PET-OMat-S (machine-learned potential) run on MnRu2Ge (No. 225) (remark: not the ground state) finished: cell volume per atom = 13.5 Å³/atom
r2SCAN run on 4H-ZnSe finished: cell volume per atom = 22.8 Å³/atom; vs observed: ZnSe (F-43m): volume 22.76 Å³/atom (diffraction)
PET-MAD-S 1.6 (machine-learned potential) run on Re3B (Cmcm), -1% uniaxial strain along [100] finished: cell volume per atom = 12.4 Å³/atom; vs observed: unstrained Re3B (Cmcm): volume 12.21 Å³/atom (diffraction)
rev-vdW-DF2 run on NbW3S8 (No. 8), -2% strain applied along the [010] axis finished: cell volume per atom = 17.8 Å³/atom
PET-OMat-S (machine-learned potential) run on IrRhAl2 (No. 123) finished: cell volume per atom = 13.6 Å³/atom
PET-OMat-S (machine-learned potential) run on sinoite (Si2N2O), -3% equibiaxial strain in (001) finished: cell volume per atom = 11.5 Å³/atom; vs observed: unstrained Si2N2O (Cmc21): volume 11.70 Å³/atom (diffraction)
PBE run on hexagonal WC (No. 187) finished: cell volume per atom = 10.4 Å³/atom; vs observed: volume 10.38 Å³/atom (diffraction)
PBE run on W4GaSe8 (No. 216) finished: cell volume per atom = 20.9 Å³/atom